Calculated properties

Calculations on H₂ZrTeO₆ in R-3 with HSE06@PBE yield a theoretical band gap of 4.62 eV.
As measured, Ni3Fe (Pm-3m) has an ordered moment of 2.97 μB (for Fe, neutron diffraction). Calculations on L12 Ni₃Fe in Pm-3m with TPSS yield a density of states within about 0.2 eV of the Fermi level of 0.724 states/eV per atom, a mean Fermi velocity of 3.063 10⁵ m/s, a spin polarisation near the Fermi level of -58.77 % and a largest spin moment on one atom of 2.892 μB.